Calculated properties

## NaCl-type RbBr, -3% uniaxial strain along [001]
PBE+D3(BJ) results
electron band mass: 0.37 mₑ

## In5ScN6 in Pmm2
B3LYP results
theoretical direct band gap: 1.474 eV

## BaZrO3 in I4/mcm
PET-MAD-S 1.6+D3(BJ) (machine-learned potential) results
cell volume per atom: 14.7 Å³/atom
experiment: BaZrO3 (Pm-3m): volume = 14.73 Å³/atom (diffraction)

## Zn6SSe5 in P3m1
PET-OMat-S (machine-learned potential) results
remark: without LO-TO splitting
highest-frequency Γ mode without LO–TO splitting: 302 cm^-1

## GeAs2CS5 in P3m1
MACE-MPA-0 (machine-learned potential) results
remark: doubtful: it includes the strain energy of another functional's geometry
E_f: 0.42 eV atom⁻¹

## Bi2FeAlO6 in R3, +1.5% uniaxial strain along [0001]
GGA-PBEsol results
remark: not the ground state
cell volume per atom: 11.9 Å³/atom

## TiMoS3Se in P3m1
LDA results
remark: doubtful
mean density of states in a window of roughly ±0.2 eV centred on E_F: 0.267 states/eV per atom

## CoRu in P4/nmm, on the lattice of CoFe
GGA-PBEsol results
ρλ perpendicular to the c-axis: 3.512 10⁻¹⁶ Ω m²
c-axis resistivity–mean free path product: 4.851 10⁻¹⁶ Ω m²

## Sc5AlN6 in P-3m1
MACE-MPA-0 (machine-learned potential) results
E_f: -1.81 eV atom⁻¹

## Sr3HfSn2O9 in P4/mmm
HSE results
theoretical direct band gap: 3.689 eV

## Ge3Si3P4As2, sheet, +2% biaxial strain in its plane
PET-OMat-S+D3(BJ) (machine-learned potential) results
energy difference ΔE with respect to the unstrained lattice: 7.222 meV/atom
avg. in-plane σ_2D (tension > 0): 1.715 N/m

## marcasite-type FeSe2 in Pnnm, -1.5% uniaxial strain along [001]
GGA-PBE results
remark: doubtful
maximum first-shell bond length around iron: 2.374 Å
average lateral strain: 0.356 %

## Zn6SeSTe4 in P3
TPSS results
remark: doubtful: it includes the strain energy of another functional's geometry
E_f: -0.48 eV atom⁻¹

## SnTi3S8 in P-4, on the lattice of SnTi3Se8
GGA-PBEsol results
mean nearest-neighbour distance: 2.282 Å
mean bond length between the S site and its 2 nearest neighbours: 2.307 Å

## MoSeTe in P-6m2
GGA-PBE results
remark: doubtful
electron band mass: 0.73 mₑ

## WSiC2 in P6_3mc, -1.5% uniaxial strain along [11-20]
CHGNet 0.3.0 (machine-learned potential) results
cell volume per atom: 11.5 Å³/atom